First-principles data

compound  space group  case  experiment  theory  remark  result
MoN  P63/mmc, #194  biaxial ε∥ = -1%, (0001) plane  unstrained MoN (P63mc): volume 10.01 Å³/atom (diffraction)  MACE-MPA-0 (machine-learned potential)  -  volume per atom 10 A^3/atom
ordered Sn0.0625Si0.4375Ge0.5  Pm, #6  biaxial ε∥ = -1%, (100) plane  -  DFT (PBEsol)  -  volume per atom 22 A^3/atom
RuIrSi2  P21, #4  -  -  DFT (PBE)  -  calculated band gap 0.0 eV
CaFe4B4  P42/n, #86  -  -  DFT (PBE)  -  heat of formation -0.4 eV/atom
BiGaSe2Te  P3m1, #156  -  -  DFT-LDA  -  heat of formation -0.3 eV/atom
TiIrSi4  Amm2  -  -  SevenNet-l3i5 (machine-learned potential)  -  minimum optical phonon frequency ω_min at the Γ point (imaginary modes negative) 62.59 cm^-1
Al2PSb  P-4m2  -  -  SevenNet-l3i5 (machine-learned potential)  -  shear modulus (VRH average) 29.63 GPa; Young's modulus (Voigt–Reuss–Hill average) 76.66 GPa; elastic stiffness constant C11 102.6 GPa; elastic stiffness constant C12 35.25 GPa; elastic stiffness constant C13 47.48 GPa; elastic stiffness constant C33 91.32 GPa
B3N2Sb  C2/m, #12  -  -  PBE+D2  doubtful: it includes the strain energy of another functional's geometry  heat of formation -0.3 eV/atom